First-principles data

## SrAg2In5 (Immm)
PET-MAD-S 1.6 (machine-learned potential) results
remark: without LO-TO splitting
top zone-centre optical mode: 164 cm⁻¹

## Hg2Zn4S3Se3 (P1, No. 1), neutral S_i, 24-atom supercell, referenced to the pure elements
PET-OMat-S (machine-learned potential) results
defect formation energy: 1.5 eV

## Sc4SiGe3 (Cm)
MACE-MPA-0 (machine-learned potential) results
bulk modulus B: 89 GPa

## (11-20) RbBrF6 surface (R-3m, No. 166), slab thickness = 3.9 Å
TASK results
ionization energy: 8.1 eV

## YGaAl2 (P4/mmm, No. 123)
vdW-DF2 results
mean density of states in a window of roughly ±0.4 eV centred on EF: 0.348 states/eV per atom

## Y2Pd5Cu5 (Pmmm), Zr substituting for Y (18-fold site), 1 in 4
optB88-vdW results
mean density of states in a window of roughly ±0.4 eV centred on EF: 0.391 states/eV per atom

## InBiO4 (Cmmm, No. 65), N_O (next to 2 Bi and 1 In), 1 out of 16
MACE-MPA-0 (machine-learned potential) results
ΔE_sub: 4.1 eV

## Pd3S (Cmcm, No. 63), Cd_Pd (10-fold site), 1 out of 24
DFT-r2SCAN results
lattice constant a: 7.317 Å
b: 5.384 Å
unit-cell edge length c: 6.504 Å
average distance from the impurity site to the 2 nearest atoms: 2.594 Å
relative change in volume per atom: 1.499 %

## Ru2FeAl (R-3m), Cu substituting for Fe, 1 in 8
DFT-PBEsol results
mean density of states in a window of roughly ±0.4 eV centred on EF: 0.749 states/eV per atom
spin polarisation of the electronic states near the Fermi level: 6.19 %
net spin magnetisation per cell: 3.414 μB
largest single-site spin moment (m_max): 2.746 μB

## V7Ge (I4/mmm), neutral Ge vacancy, 32-atom cell, Ge-rich
DFT-HSE06 results
remark: doubtful: it includes the strain energy of another functional's geometry
defect formation energy: 4.7 eV

## (10-10) Sc2Fe3Cu surface (P63/mmc, No. 194), slab thickness = 8.3 Å
DFT-PBEsol results
surface energy: 2.1 J m⁻²

## (100) Rb2NaMnF6 surface (I4/mmm, No. 139), slab thickness = 8.8 Å
DFT-PBEsol results
ionization energy: 4.8 eV

## Y4CuIn (P21/m), (010) surface, 13.9 Å film
SCAN+rVV10 results
mean density of states in a window of roughly ±0.2 eV centred on EF: 1.096 states/eV per atom

## (110) CsKPdH2 surface (I4mm, No. 107), slab thickness = 12.0 Å
DFT-r2SCAN results
calculated E_gap: 1.6 eV

## Ba2PdO2F2 (I4/mmm, No. 139), K_Ba, 1 out of 10
DFT-r2SCAN results
ΔE_sub: 3.8 eV

## SrMg9Y2 (C2/m, No. 12), Cd_Mg (site 2 of 3), 1 out of 27
DFT-HSE06 results
remark: doubtful: it includes the strain energy of another functional's geometry
ΔE_sub: -0.4 eV

## Pt5Ni3Si8 (Pm, No. 6), neutral v_Pt (site 1 of 5), 32 atoms/cell
vdW-DF3-opt2 results
mean density of states in a window of roughly ±0.4 eV centred on EF: 0.261 states/eV per atom

## GeSiCSn (I212121, No. 24), neutral Si_C, 32 atoms/cell
DFT-HSE06 results
calculated width of the largest electronic gap close to EF: 0.562 eV
calculated E_LUMO − E_HOMO: 0.562 eV

## Pd5HgAs (P4/mmm, No. 123), Ni_Pd (12-fold site), 1 out of 20
DFT-PBEsol results
remark: doubtful: the average over energy may be far from the value at the Fermi level itself, and can even change the other way
mean density of states in a window of roughly ±0.4 eV centred on EF: 0.559 states/eV per atom

## TiO2-II, Co_Ti, doped with 6.25% cobalt
DFT-HSE06 results
remark: doubtful
calculated width of the largest electronic gap close to EF: 1.931 eV
lab value: TiO2 (Pbcn): band gap = 3.18 eV (powder, nanostructure, valence-loss EELS and UV-VIS diffuse reflectance)

## (100) Cs3H2F surface (I4/mmm, No. 139), slab thickness = 10.8 Å
DFT (LDA) results
ionization energy: 3.0 eV

## ordered W0.875Mo0.125N (P2, No. 3), neutral v_N (site 3 of 3), 32 atoms/cell
DFT-HSE06 results
mean density of states in a window of roughly ±0.4 eV centred on EF: 0.384 states/eV per atom

## InGa5P4As2 (Cm, No. 8), neutral v_Ga (site 3 of 5), 36 atoms/cell
DFT-r2SCAN results
average nearest-neighbor outward relaxation at the defect site: -0.134 Å
maximum host-atom displacement Δr_max: 0.220 Å

## ordered In0.75Al0.25As0.25Sb0.75 (P3m1, No. 156), Si_As, 1 out of 4
DFT-HSE06 results
ΔE_sub: 1.6 eV

## (110) ordered Ta0.2Nb0.8Mn surface (P4/mmm, No. 123), slab thickness = 8.6 Å
PET-OMat-S (machine-learned potential) results
surface energy: 2.4 J m⁻²

## PdNiSb (F-43m, No. 216), Pb_Sb, 1 out of 8
optB86b-vdW results
mean density of states in a window of roughly ±0.4 eV centred on EF: 0.695 states/eV per atom

## YRhBC (P4/nmm, No. 129), neutral Rh_i, 32-atom supercell, referenced to the pure elements
rMS-RPBEl results
remark: doubtful: it includes the strain energy of another functional's geometry
defect formation energy: 3.1 eV

## ZrNi2Si2 (I4/mmm, No. 139), Cu_Ni, 1 out of 10
DFT-r2SCAN results
ΔE_sub: 0.7 eV

## (100) TiMo surface (Pmmn, No. 59), slab thickness = 4.4 Å
DFT-r2SCAN results
mean density of states in a window of roughly ±0.2 eV centred on EF: 1.328 states/eV per atom

## (010) PtPd5GeSi2 surface (Amm2, No. 38), slab thickness = 16.7 Å
HSE12s results
remark: doubtful: it includes the strain energy of another functional's geometry
surface energy: 1.4 J m⁻²

## Sr3In2As4 (C2/m), (010) surface, 8.7 Å film
DFT-PBEsol results
conduction band minimum below the vacuum level: 3.3 eV

## (100) KNaEuNbO5 surface (P4/nmm, No. 129), slab thickness = 8.5 Å
HSEsol results
conduction band minimum below the vacuum level: 1.8 eV